{"compound": "RuNiCu2", "space_group": "#123", "method": "DFT (PBEsol)", "ħω_p,c [eV]": 4.424, "direction-averaged resistivity scaling figure of merit (ρ_0λ) [10⁻¹⁶ Ω m²]": 7.123, "product of resistivity and electron mean free path in the ab plane [10⁻¹⁶ Ω m²]": 6.969, "bulk resistivity × MFP, c direction [10⁻¹⁶ Ω m²]": 7.452}
{"compound": "CrC", "space_group": "#187", "system": "at the lattice parameters of WC", "method": "DFT (PBEsol)", "ħω_p,c [eV]": 3.791, "direction-averaged resistivity scaling figure of merit (ρ_0λ) [10⁻¹⁶ Ω m²]": 15.71, "product of resistivity and electron mean free path in the ab plane [10⁻¹⁶ Ω m²]": 19.06, "bulk resistivity × MFP, c direction [10⁻¹⁶ Ω m²]": 11.64, "isotropic Poisson ratio (VRH)": 0.050, "longitudinal wave velocity of the polycrystalline aggregate [km s⁻¹]": 7.198}
{"compound": "TiAlAs2", "space_group": "#115", "method": "DFT (PBE)", "ħω_p,c [eV]": 1.868, "direction-averaged resistivity scaling figure of merit (ρ_0λ) [10⁻¹⁶ Ω m²]": 26.34, "product of resistivity and electron mean free path in the ab plane [10⁻¹⁶ Ω m²]": 23.32, "bulk resistivity × MFP, c direction [10⁻¹⁶ Ω m²]": 35.53}
{"compound": "CoAg", "space_group": "#156", "method": "DFT (PBEsol)", "ħω_p,c [eV]": 5.454, "direction-averaged resistivity scaling figure of merit (ρ_0λ) [10⁻¹⁶ Ω m²]": 9.330, "product of resistivity and electron mean free path in the ab plane [10⁻¹⁶ Ω m²]": 7.981, "bulk resistivity × MFP, c direction [10⁻¹⁶ Ω m²]": 14.09}
{"compound": "RuCoRh", "space_group": "I4mm", "method": "DFT (PBEsol)", "ħω_p,c [eV]": 5.806, "direction-averaged resistivity scaling figure of merit (ρ_0λ) [10⁻¹⁶ Ω m²]": 4.830, "product of resistivity and electron mean free path in the ab plane [10⁻¹⁶ Ω m²]": 4.176, "bulk resistivity × MFP, c direction [10⁻¹⁶ Ω m²]": 7.032}
{"compound": "PdFe2Co", "space_group": "P3m1", "method": "DFT (PBEsol)", "ħω_p,c [eV]": 4.375, "direction-averaged resistivity scaling figure of merit (ρ_0λ) [10⁻¹⁶ Ω m²]": 8.135, "product of resistivity and electron mean free path in the ab plane [10⁻¹⁶ Ω m²]": 6.934, "bulk resistivity × MFP, c direction [10⁻¹⁶ Ω m²]": 12.44}
{"compound": "CuTaCo2", "space_group": "#123", "method": "DFT (PBE)", "remark": "doubtful", "ħω_p,c [eV]": 2.462}
{"compound": "Co2NiAg", "space_group": "R3m", "method": "DFT (PBEsol)", "ħω_p,c [eV]": 5.420, "direction-averaged resistivity scaling figure of merit (ρ_0λ) [10⁻¹⁶ Ω m²]": 7.407, "product of resistivity and electron mean free path in the ab plane [10⁻¹⁶ Ω m²]": 6.268, "bulk resistivity × MFP, c direction [10⁻¹⁶ Ω m²]": 11.64}
{"compound": "NiCu", "space_group": "#166", "method": "DFT (PBE)", "ħω_p,c [eV]": 5.068, "direction-averaged resistivity scaling figure of merit (ρ_0λ) [10⁻¹⁶ Ω m²]": 6.537, "product of resistivity and electron mean free path in the ab plane [10⁻¹⁶ Ω m²]": 5.705, "bulk resistivity × MFP, c direction [10⁻¹⁶ Ω m²]": 9.229}
{"compound": "CoNiSn2", "space_group": "#123", "method": "DFT (PBE)", "ħω_p,c [eV]": 4.653, "direction-averaged resistivity scaling figure of merit (ρ_0λ) [10⁻¹⁶ Ω m²]": 11.59, "product of resistivity and electron mean free path in the ab plane [10⁻¹⁶ Ω m²]": 12.39, "bulk resistivity × MFP, c direction [10⁻¹⁶ Ω m²]": 10.25}
{"compound": "PdCoNi2", "space_group": "P-6m2", "method": "DFT (PBEsol)", "ħω_p,c [eV]": 5.155, "direction-averaged resistivity scaling figure of merit (ρ_0λ) [10⁻¹⁶ Ω m²]": 6.093, "product of resistivity and electron mean free path in the ab plane [10⁻¹⁶ Ω m²]": 5.110, "bulk resistivity × MFP, c direction [10⁻¹⁶ Ω m²]": 9.906}
{"compound": "TiCoNiAl", "space_group": "#99", "method": "DFT (PBE)", "ħω_p,c [eV]": 3.706, "direction-averaged resistivity scaling figure of merit (ρ_0λ) [10⁻¹⁶ Ω m²]": 11.35, "product of resistivity and electron mean free path in the ab plane [10⁻¹⁶ Ω m²]": 11.59, "bulk resistivity × MFP, c direction [10⁻¹⁶ Ω m²]": 10.91}
{"compound": "CoNi2Cu", "space_group": "#187", "system": "at the lattice parameters of RuNi2Cu", "method": "DFT (PBE)", "ħω_p,c [eV]": 5.636, "direction-averaged resistivity scaling figure of merit (ρ_0λ) [10⁻¹⁶ Ω m²]": 6.638, "product of resistivity and electron mean free path in the ab plane [10⁻¹⁶ Ω m²]": 6.189, "bulk resistivity × MFP, c direction [10⁻¹⁶ Ω m²]": 7.763}
{"compound": "Co2Si", "space_group": "#139", "system": "at the lattice parameters of Pt2Si", "method": "DFT (PBE)", "ħω_p,c [eV]": 4.764, "direction-averaged resistivity scaling figure of merit (ρ_0λ) [10⁻¹⁶ Ω m²]": 6.848, "product of resistivity and electron mean free path in the ab plane [10⁻¹⁶ Ω m²]": 6.947, "bulk resistivity × MFP, c direction [10⁻¹⁶ Ω m²]": 6.659}
{"compound": "CoAl", "space_group": "#156", "method": "DFT (PBEsol)", "ħω_p,c [eV]": 4.952, "direction-averaged resistivity scaling figure of merit (ρ_0λ) [10⁻¹⁶ Ω m²]": 8.955, "product of resistivity and electron mean free path in the ab plane [10⁻¹⁶ Ω m²]": 8.384, "bulk resistivity × MFP, c direction [10⁻¹⁶ Ω m²]": 10.37}
{"compound": "FeCo2Ni", "space_group": "#187", "method": "DFT (PBEsol)", "ħω_p,c [eV]": 5.013, "direction-averaged resistivity scaling figure of merit (ρ_0λ) [10⁻¹⁶ Ω m²]": 6.565, "product of resistivity and electron mean free path in the ab plane [10⁻¹⁶ Ω m²]": 6.078, "bulk resistivity × MFP, c direction [10⁻¹⁶ Ω m²]": 7.815}
{"compound": "TiWRuCo", "space_group": "P4mm", "method": "DFT (PBE)", "ħω_p,c [eV]": 3.918, "direction-averaged resistivity scaling figure of merit (ρ_0λ) [10⁻¹⁶ Ω m²]": 9.846, "product of resistivity and electron mean free path in the ab plane [10⁻¹⁶ Ω m²]": 9.005, "bulk resistivity × MFP, c direction [10⁻¹⁶ Ω m²]": 12.11}
{"compound": "PdNi3", "space_group": "#123", "method": "DFT (PBEsol)", "ħω_p,c [eV]": 5.869, "direction-averaged resistivity scaling figure of merit (ρ_0λ) [10⁻¹⁶ Ω m²]": 5.297, "product of resistivity and electron mean free path in the ab plane [10⁻¹⁶ Ω m²]": 4.841, "bulk resistivity × MFP, c direction [10⁻¹⁶ Ω m²]": 6.525}
{"compound": "TaRuCoAl", "space_group": "P4mm", "method": "DFT (PBEsol)", "remark": "doubtful", "ħω_p,c [eV]": 1.923}
{"compound": "VNb2CN2", "space_group": "#107", "method": "DFT (PBE)", "remark": "doubtful", "ħω_p,c [eV]": 4.270, "bulk resistivity × MFP, c direction [10⁻¹⁶ Ω m²]": 11.29}
{"compound": "PtPdMn2", "space_group": "#99", "method": "DFT (PBE)", "remark": "not the ground state", "ħω_p,c [eV]": 4.326, "direction-averaged resistivity scaling figure of merit (ρ_0λ) [10⁻¹⁶ Ω m²]": 8.954, "product of resistivity and electron mean free path in the ab plane [10⁻¹⁶ Ω m²]": 8.748, "bulk resistivity × MFP, c direction [10⁻¹⁶ Ω m²]": 9.396}
{"compound": "Co3Pd", "space_group": "#187", "method": "DFT (PBE)", "ħω_p,c [eV]": 5.315, "direction-averaged resistivity scaling figure of merit (ρ_0λ) [10⁻¹⁶ Ω m²]": 7.400, "product of resistivity and electron mean free path in the ab plane [10⁻¹⁶ Ω m²]": 6.964, "bulk resistivity × MFP, c direction [10⁻¹⁶ Ω m²]": 8.459}
{"compound": "NiPd", "space_group": "#187", "method": "DFT (PBEsol)", "ħω_p,c [eV]": 6.056, "direction-averaged resistivity scaling figure of merit (ρ_0λ) [10⁻¹⁶ Ω m²]": 5.312, "product of resistivity and electron mean free path in the ab plane [10⁻¹⁶ Ω m²]": 5.678, "bulk resistivity × MFP, c direction [10⁻¹⁶ Ω m²]": 4.704, "isotropic Poisson ratio (VRH)": 0.358, "longitudinal wave velocity of the polycrystalline aggregate [km s⁻¹]": 5.208}
{"compound": "Ru2Co", "space_group": "#164", "method": "DFT (PBE)", "ħω_p,c [eV]": 6.750, "direction-averaged resistivity scaling figure of merit (ρ_0λ) [10⁻¹⁶ Ω m²]": 4.119, "product of resistivity and electron mean free path in the ab plane [10⁻¹⁶ Ω m²]": 3.703, "bulk resistivity × MFP, c direction [10⁻¹⁶ Ω m²]": 5.310}
{"compound": "WC-type NbN", "space_group": "P-6m2", "experimental value": "NbN (Fm-3m): plasma energy 9.15 eV (film, Drude-Lorentz fit to a published dielectric function)", "method": "AM05", "remark": "doubtful", "ħω_p,c [eV]": 1.428}
{"compound": "CoPt2Al", "space_group": "#160", "method": "DFT (PBEsol)", "ħω_p,c [eV]": 3.664, "direction-averaged resistivity scaling figure of merit (ρ_0λ) [10⁻¹⁶ Ω m²]": 8.370, "product of resistivity and electron mean free path in the ab plane [10⁻¹⁶ Ω m²]": 6.499, "bulk resistivity × MFP, c direction [10⁻¹⁶ Ω m²]": 19.72}
{"compound": "FeCoNi", "space_group": "I4mm", "method": "DFT (PBEsol)", "ħω_p,c [eV]": 5.704, "direction-averaged resistivity scaling figure of merit (ρ_0λ) [10⁻¹⁶ Ω m²]": 6.322, "product of resistivity and electron mean free path in the ab plane [10⁻¹⁶ Ω m²]": 5.681, "bulk resistivity × MFP, c direction [10⁻¹⁶ Ω m²]": 8.164}
{"compound": "3R-NbS2", "method": "PBE+D3(BJ)", "remark": "doubtful", "ħω_p,c [eV]": 1.802, "bulk resistivity × MFP, c direction [10⁻¹⁶ Ω m²]": 76.15}
{"compound": "CoNiAl", "space_group": "#156", "method": "DFT (PBE)", "ħω_p,c [eV]": 4.406, "direction-averaged resistivity scaling figure of merit (ρ_0λ) [10⁻¹⁶ Ω m²]": 9.647, "product of resistivity and electron mean free path in the ab plane [10⁻¹⁶ Ω m²]": 8.658, "bulk resistivity × MFP, c direction [10⁻¹⁶ Ω m²]": 12.51}
{"compound": "Co2NiCu", "space_group": "I4/mmm", "method": "DFT (PBEsol)", "ħω_p,c [eV]": 6.103, "direction-averaged resistivity scaling figure of merit (ρ_0λ) [10⁻¹⁶ Ω m²]": 6.423, "product of resistivity and electron mean free path in the ab plane [10⁻¹⁶ Ω m²]": 6.173, "bulk resistivity × MFP, c direction [10⁻¹⁶ Ω m²]": 6.988}
{"compound": "TaS2", "space_group": "#166", "experimental value": "TaS2 (P63/mmc): plasma energy 2.98 eV (roughly, in the basal plane, from the integrated optical conductivity, on a single crystal)", "method": "PBE+D3(BJ)", "remark": "doubtful", "ħω_p,c [eV]": 1.729}
{"compound": "NiFe", "space_group": "#141", "method": "DFT (PBEsol)", "ħω_p,c [eV]": 6.045, "direction-averaged resistivity scaling figure of merit (ρ_0λ) [10⁻¹⁶ Ω m²]": 7.208, "product of resistivity and electron mean free path in the ab plane [10⁻¹⁶ Ω m²]": 7.716, "bulk resistivity × MFP, c direction [10⁻¹⁶ Ω m²]": 6.368}